Computed values

Er$_2$Ni$_2$Sn (space group P4/mbm, No. 127) was studied in r2SCAN (remark: 4f moments left out), where its net magnetization equals 0.0 μB/atom. Within r2SCAN, AlSiCN (space group Pmn2$_1$, No. 31) (temperature: 300) is found to have a r2SCAN Boltzmann-transport lattice thermal conductivity κ$_l$ along the best-conducting direction at 300 K of 294.06 W/mK, a lattice contribution to the thermal conductivity at 300 K (directional average, single isotope per element, r2SCAN + BTE) of 262.03 W/mK, a 4ph scattering rate Γ$_{4ph}$ normalised by the total rate for heat-carrying modes at 300 K (BTE with r2SCAN force constants) of 1.6 %, a κ-weighted median phonon MFP (r2SCAN, BTE, 300 K) of 442.6 nm, a BTE-calculated LTC along the a axis at 300 K using r2SCAN of 294.06 W/mK and a lattice thermal conductivity along the b axis at 300 K (BTE, r2SCAN) of 237.53 W/mK. the Nb$_2$AuAl$_3$(20-21) surface (space group P6$_3$/mmc, No. 194) was studied in r²SCAN+rVV10, where its surface formation energy equals 2.2 J/m2. Ag$_6$(TeO$_6$)(O$_2$) (space group P-1, No. 2) was studied in r²SCANh, where its theoretical smallest direct gap equals 1.35 eV, its volumetric mass density equals 6.60 g/cc and its formation energy with respect to competing phases equals 28 meV per atom. Within r2SCAN, the Li$_4$Sn$_3$(001) surface (space group Immm, No. 71) is found to have a surface formation energy of 0.4 J/m2. Within r2SCAN, CuRh2O4 (space group I41/amd) is found to have a volumetric mass density of 7.27 g/cc, a formation energy with respect to competing phases of 19 meV per atom, a cohesive energy E$_c$ of 4.59 eV per atom and a Fermi-level density of states of 0.33 per eV per atom. Within r2SCAN, TbOsGa3 (space group Pm-3m) is found to have a volume of 17 Å³ per atom. Measurements on it find a volume of 17.54 Å³/atom (diffraction). Within HSE06, K$_2$Ti$_{12}$O$_{25}$ (space group P1, No. 1) is found to have a static k value of 30. Within linear response in r²SCAN, niobium monoxide (space group Pm-3m, No. 221) is found to have an EPC constant λ of 0.52. SrNb2O6 (space group P21/c) was studied in HSE06, where its E$_{form}$ equals -3.0 eV per atom. SrSbSe2F (space group P4/nmm) was studied in optB86b-vdW, where its net magnetization equals 0.0 μB/atom. SrCaSn (space group Pnma, No. 62) was studied in G0W0 with the Wannier-Mott model (from r²SCAN) (remark: with the binding by the Wannier-Mott model), where its theoretical optical gap E$_{opt}$ from G_0W_0 plus the Bethe-Salpeter equation equals 0.83 eV and its lowest zero-momentum exciton energy E$_X$ (G0W0/BSE) equals 0.83 eV. TiCo$_6$Ge$_6$ (space group P6/mmm, No. 191) was studied in r2SCAN, where its volumetric mass density equals 8.50 g/cc, its formation energy with respect to competing phases equals 76 meV per atom, its cohesive energy E$_c$ equals 4.48 eV per atom and its Fermi-level density of states equals 0.40 per eV per atom. Within HSE06, magnesiochromite (magnesium chromite) (temperature: 300) is found to have a relative weight of the four-phonon channel in the scattering of phonons that carry heat, from HSE06-based Boltzmann transport at 300 K of 3.0 % and a MFP below which phonons contribute 50% of κ$_{lat}$ at 300 K (HSE06, BTE) of 261.3 nm. Within r²SCAN+rVV10, BiSb$_3$S$_6$ (space group Pmn2$_1$, No. 31) is found to have a volume of 25 Å³ per atom. Within HSEsol, MgZn2S3 (space group Cmc21) is found to have a volume of 20 Å³ per atom. Within phonons alone in r²SCAN, at 300 K, Li$_3$In$_2$ (space group R-3m, No. 166) is found to have an electronic mean free path ℓ at T = 300 K calculated with r²SCAN of 14.9 nm. Within r2SCAN, inverse spinel magnesium gallate (space group P4$_1$22, No. 91) is found to have a volumetric mass density of 5.35 g/cc, a formation energy with respect to competing phases of -53 meV per atom and a cohesive energy E$_c$ of 5.07 eV per atom. In experiments on MgGa2O4 (spinel, Fd-3m), the density is 5.298 g/cm³ (X-ray density). BaSn3S4 (space group Pm) was studied in AMSET without the carriers' screening of phonons (r²SCAN's bands fitted to HSE06's, with spin-orbit coupling), where its p-type carrier mobility at 600 K computed with AMSET equals 19 cm2/V·s, its AMSET power factor S²σ at optimal hole doping at 600 K equals 4.5 μW/(cm K²), its Seebeck coefficient calculated with AMSET at 600 K and a hole concentration of 10¹⁹ cm⁻³ equals 311 μV/K, its peak p-type ZT at 600 K with an assumed lattice thermal conductivity equals 0.24, its hole mobility μ$_h$ at 600 K along the second-highest-mobility axis (AMSET) equals 24 cm2/V·s and its 1/τ$_{POP}$ (holes, pure crystal, 600 K) equals 192.0 per ps. monoclinic SrBiO$_3$ was studied in AMSET without the carriers' screening of phonons (r²SCAN's bands fitted to HSE06's, with spin-orbit coupling), where its relative contribution of polar optical phonons to hole scattering in the pure crystal at 600 K equals 97 %, its AMSET peak σS² along the most favorable axis divided by σS² along the least favorable axis at equal p-type doping and 600 K equals 1.4, its doping-optimised p-type AMSET power factor along the most favourable axis at 600 K equals 11.6 μW/(cm K²), its AMSET electrical conductivity at 600 K for a hole concentration of 10¹⁹ cm⁻³ equals 8 S/cm and its hole mobility at p = 10¹⁹ cm⁻³ and 600 K (AMSET) equals 5 cm2/V·s. Within r2SCAN, ZnAlAsSe (space group Pmn21) (temperature: 300) is found to have a r2SCAN Boltzmann-transport lattice thermal conductivity κ$_l$ along the best-conducting direction at 300 K of 16.07 W/mK, a lattice contribution to the thermal conductivity at 300 K (directional average, single isotope per element, r2SCAN + BTE) of 15.63 W/mK, a 4ph scattering rate Γ$_{4ph}$ normalised by the total rate for heat-carrying modes at 300 K (BTE with r2SCAN force constants) of 10.5 %, a κ-weighted median phonon MFP (r2SCAN, BTE, 300 K) of 166.7 nm, a BTE-calculated LTC along the a axis at 300 K using r2SCAN of 16.07 W/mK and a lattice thermal conductivity along the b axis at 300 K (BTE, r2SCAN) of 14.39 W/mK. Within r²SCAN+rVV10, In$_3$AsSe$_3$ (space group Cm, No. 8) is found to have an E$_{form}$ of -0.6 eV per atom. Within r2SCAN, HfMoN2 (space group Pnma) is found to have a volume of 11 Å³ per atom. Within r²SCAN+rVV10, the (2-10) surface of Sr6Nb2O11 (space group P1) is found to have a surface formation energy of 1.2 J/m2.